DFT results

KSrHgP (F-43m) was studied in r²SCAN, where its formation energy equals -0.63 eV per atom.
Within HSE, Al<sub>3</sub>In<sub>2</sub>NAs<sub>4</sub> (Imm2) is found to have a formation energy of -0.38 eV per atom.
Within vdW-DF-cx, Ti<sub>2</sub>ZrNi (P4/mmm) is found to have a formation energy of -0.19 eV per atom.
hafnium titanate (HfTiO<sub>4</sub>) (I-4m2) was studied in RPA@r2SCAN, where its formation energy equals -3.43 eV per atom. In the lab, HfTiO4 (orthorhombic alpha-PbO2 type, disordered, Pbcn) shows a formation enthalpy of -2034 kJ/mol (powder, 298 K, oxide-melt solution calorimetry with tabulated oxide enthalpies).